As measured, TiO2 (I41/amd) has a volume of 11.17 Å³/atom (diffraction). Calculations on anatase titania with r²SCAN+rVV10 yield a cell volume per atom of 11.3 A^3/atom.

Calculations on AgCd8Zn7Sn16Sb32 in P-4, No. 81 with r²SCAN+rVV10 yield a cell volume per atom of 32.8 A^3/atom.